DFT results

Task: estimate the DFT (r2SCAN) result for an ultrathin sheet of NbSnSe₄ (+3% in-plane biaxial strain).
Answer: vacuum work function 5.69 eV

Q: What does hybrid DFT (HSE06) give for W₂Ti in Cmcm, No. 63?
A: The V/N is 15.8 A^3/atom.

Task: estimate the DFT (r2SCAN) result for CuPS3 in P42/mnm (at 2 GPa).
Answer: CBM effective mass 2.03 m_0

Task: estimate the HSE12s result for Ca₂LiIn₃Al₄ in P4̄m2, No. 115 (remark: doubtful).
Answer: density of states within about 0.2 eV of the Fermi energy 0.187 states/eV per atom

Task: estimate the RPA@r²SCAN result for TaS₂ in Fmm2, No. 42 (relaxed from the Fmm2 structure).
Answer: formation energy per atom -1.24 eV/atom
Experimentally, TaS2 (phase not stated) has a formation enthalpy of -354 kJ/mol (298.15 K).

Task: estimate the rVV10 result for In2Al5GaTe4S4 in Cm.
Answer: V/N 27.9 A^3/atom

Q: What does PBE0-1/3 give for MgGeAs₂ in I4̄2d, No. 122 (biaxial ε_∥ = -1.2%, (100) plane)?
A: The computed band gap is 2.69 eV.

Task: estimate the DFT (LDA) result for ordered Sn₀.₂₅Ge₀.₇₅Te in Pmmm, No. 47 (2 GPa).
Answer: V/N 26.1 A^3/atom

Task: estimate the PET-MAD-S 1.6 (machine-learned potential) result for rhombohedral CdSnO₃ (uniaxially strained by -2.4% along [11̄00]).
Answer: V/N 12.9 A^3/atom

Task: estimate the EAM (force field) result for TaNi₄ in I4/m, No. 87.
Answer: Hill shear modulus 84.10 GPa, Young's modulus (Voigt–Reuss–Hill average) 222.3 GPa, C11 294.3 GPa, C12 141.5 GPa, C13 178.0 GPa and C33 293.1 GPa

Task: estimate the DFT (r2SCAN) result for CsCl-type RhIn in Pm3̄m, No. 221 (biaxial ε_∥ = +1.5%, (001) plane).
Answer: V/N 16.7 A^3/atom
Experimentally, unstrained RhIn (Pm-3m) has a volume of 16.32 Å³/atom (diffraction).

Task: estimate the DFT (PBEsol) result for SrSi2-type BaSi₂ (biaxial ε_∥ = -1.5%, (001) plane).
Answer: strain energy 3.320 meV atom⁻¹ and average in-plane normal stress (+ tensile, − compressive) -1.399 GPa